Q: What does LDA give for AuEuSb (space group P6<sub>3</sub>/mmc, #194)?
A: The enthalpy of formation is -0.91 eV/atom.

Task: estimate the r²SCAN result for ZnEu<sub>2</sub>BaO<sub>5</sub> (space group Pnma, #62).
Answer: μ<sub>spin</sub>(Eu) 5.98 μB

Q: What does rVV10 give for stannite-type CZTSe?
A: The enthalpy of formation is -0.36 eV/atom.
Experiment gives Cu2ZnSnSe4 (I-4) a formation enthalpy of -391.91 kJ/mol (298 K, calorimetry from elements).

Q: What does revPBE+D3 give for Na (space group Im-3m)?
A: The unit-cell parameter a is 4.072 Å.
As measured, Na (Im-3m) has a = 4.291 Å (cI2).

Q: What does PBE+D3 give for sodium manganese trifluoride (space group Pnma, #62)?
A: The B<sub>0</sub> is 63 GPa.

Q: What does PBE+D3 give for zirconium trichloride (space group P6<sub>3</sub>/mcm, #193)?
A: The enthalpy of formation is -1.88 eV/atom.
When ZrCl3 (phase not stated) is measured, the formation enthalpy is -179 kcal/mol (single crystal, 298.15 K).

Task: estimate the BLYP result for C14 Os<sub>2</sub>Sc.
Answer: volume 17.4 Å³/atom

Q: What does GGA-PBE give for Ba3Ta2Se9 (space group P21/c)?
A: The computed electronic band gap is 1.30 eV.
When it is measured, the band gap is 1.6 eV (monoclinic Ba3TM2Se9 type, powder, 298 K, UV-vis diffuse reflectance).

Q: What does MS2 give for pyrite-type osmium ditelluride?
A: The computed electronic band gap is 0.00 eV.

Q: What does GGA-PBEsol give for RbTiO(PO4) (space group Pna21)?
A: The enthalpy of formation is -2.69 eV/atom.

Task: estimate the BEEF-vdW result for barium zinc oxysulfide (space group Cmcm, #63).
Answer: volume 20.3 Å³/atom
In the lab, it shows a volume of 19.47 Å³/atom (240 K, diffraction).

Task: estimate the HSEsol result for NiLaO<sub>2</sub> (space group P4/mmm, #123).
Answer: elastic stiffness coefficient c<sub>33</sub> 284 GPa, elastic stiffness coefficient c<sub>44</sub> 47.2 GPa and elastic stiffness coefficient c<sub>66</sub> 95.9 GPa